Simulation summary

[SevenNet-0 (machine-learned potential)] Ga2Al2BAs5 (space group R3m), ε = -3.6% along [0001], all other strain components zero: energy relative to the unstrained cell = 11.64 meV/atom, uniaxial stress, positive in tension = -4.949 GPa
[HSE06 hybrid DFT] Mg2C (space group Fm-3m), +1% uniaxial strain along [111]: volume = 13.3 Å³/atom
[HSE06 hybrid DFT] NbPdNi2Si4 (space group Pm): computed band gap = 0.00 eV
[HSE06 hybrid DFT] Al3B4N6As (space group R3m): density of states within about 0.4 eV of the Fermi level = 0.039 states/eV per atom
[HISS] La4Y2Ge3Se3 (space group C2/m): computed band gap = 0.00 eV
[DFT (PBEsol)] Hf6Al2C (space group Fm-3m): volume = 18.6 Å³/atom
[WC] Ca2MgS3 (space group P-3m1): lowest optical phonon at the zone centre (negative if imaginary) = 131.6 cm⁻¹
[DFT (PBEsol)] PrNi5 (space group P6/mmm), biaxial ε_∥ = +1.6%, (0001) plane: lattice constant a = 4.864 Å, lattice constant c = 3.893 Å, density = 9.044 g/cm³, mean distance to the nearest neighbour = 2.468 Å, shortest distance from Pr to its first shell of neighbours = 2.808 Å, longest distance from Pr to its first shell of neighbours = 3.115 Å [lab value: unstrained PrNi5 (CaCu5 type, P6/mmm): density 8.55 g/cm³ (X-ray density from lattice constants); unstrained PrNi5 (D2d, P6/mmm): a = 4.968, c = 3.973 Å]
[HSE06+D3(BJ)] Hf5SSe5Te4 (space group P3m1): density of states within about 0.4 eV of the Fermi level = 0.158 states/eV per atom
[r2SCAN meta-GGA] Cs2TiWN4 (space group I-4): density = 5.678 g/cm³, mean distance to the nearest neighbour = 2.266 Å, lattice constant a = 6.116 Å, lattice constant c = 8.655 Å, mean distance from the Cs site to its 4 nearest neighbours = 3.473 Å
[r2SCAN meta-GGA] Ge3Si2C (space group P3m1): lattice constant a = 3.693 Å, lattice constant c = 18.49 Å, density = 4.351 g/cm³, mean distance to the nearest neighbour = 2.189 Å, shortest distance from Ge to its first shell of neighbours = 2.021 Å, longest distance from Ge to its first shell of neighbours = 2.458 Å
[EV93] LiScPdGe (space group P-43m), biaxial ε_∥ = -0.5%, (111) plane (remark: doubtful: the cells may differ in a second way, such as a distortion that only some of them made, so their differences needn't come from the stated change): density of states within about 0.4 eV of the Fermi level = 0.459 states/eV per atom
[LDA+U] SrCa4Mg (space group P4/mmm): volume = 36.8 Å³/atom
[DFT (PBEsol)] Cr3Si (space group Pm-3n), biaxial ε_∥ = +1%, (001) plane: volume = 11.3 Å³/atom [lab value: unstrained Cr3Si (Pm-3n): volume 11.81 Å³/atom (diffraction)]
[DFT (PBEsol)] UCu2As2 (space group P-3m1): lattice constant a = 4.002 Å, lattice constant c = 6.471 Å, density = 9.530 g/cm³, mean distance to the nearest neighbour = 2.496 Å
[DFT (PBEsol)] AuPd2In2 (space group I4mm): volume = 18.0 Å³/atom
[DFT (PBEsol)] ZnGa2Se4 (space group Fd-3m): computed smallest direct gap = 0.537 eV [lab value: ZnGa2Se4 (defective stannite, I-42m): band gap 2.44 eV (single crystal, 0 K, temperature-dependent optical absorption)]
[HSE06+D3(BJ)] C6H4S4 (space group P21/c), at 6 GPa: computed smallest direct gap = 1.639 eV
[DFT (PBEsol)] LaCN2F (space group Cmcm): volume = 12.9 Å³/atom
[WC] LuLiO2 (space group P63/mmc): volume = 14.2 Å³/atom
[r2SCAN meta-GGA] Na2MnF6 (space group P-31m), ferromagnetic (10-10) planes stacked antiferromagnetically: density = 3.238 g/cm³, mean distance to the nearest neighbour = 1.917 Å
[HSE06 hybrid DFT] Ti3CrSe8 (space group P-3m1): largest spin moment on one atom = 3.024 μB
[HSE06 hybrid DFT] Sr3SiO (space group Imma), +1% biaxial strain in the (100) plane, other dimensions held: computed band gap = 0.64 eV [lab value: unstrained Sr3SiO (Pnma): band gap 0.84 eV (powder, diffuse reflectance)]
[mBEEF] MoCo2Al3 (space group P4/mmm): formation energy = -0.49 eV/atom
[r2SCAN meta-GGA] Y3PdNiCuSi3 (space group P-6), biaxial ε_∥ = +2.4%, (0001) plane: strain normal to the (0001) plane = -2.028 %
[HSE06 hybrid DFT] ordered IrAl0.5Ga0.5 (space group Fm-3m): formation energy = -0.88 eV/atom
[PET-OMat-S (machine-learned potential)] Y5CoAg4 (space group P4/mmm) (remark: without LO-TO splitting): highest zone-center phonon = 176 cm-1
[r2SCAN-L] MnCu2Ga (space group Fm-3m), relaxed from Fm-3m: volume = 13.0 Å³/atom
[SevenNet-l3i5+D3(BJ) (machine-learned potential)] Ge2S3H2 (space group R-3) (remark: doubtful: it relaxed to a cell whose proportions differ from the given one's by over 8%): volume = 19.8 Å³/atom
[MACE-MPA-0 (machine-learned potential)] Co5Al4 (space group I4/mmm), biaxial ε_∥ = -1.5%, (001) plane: volume = 12.0 Å³/atom
[DFT (PBEsol)] GdSn3 (space group Pm-3m) (remark: not the ground state): magnetic moment = 1.69 μB/atom
[rev-vdW-DF2] InBiSb2S3Te3 (space group Cm), ordered, space group Cm, 67% unlike pairs: median energy of the optical transitions = 1.763 eV, energy relative to the Pm order = -1.227 meV/atom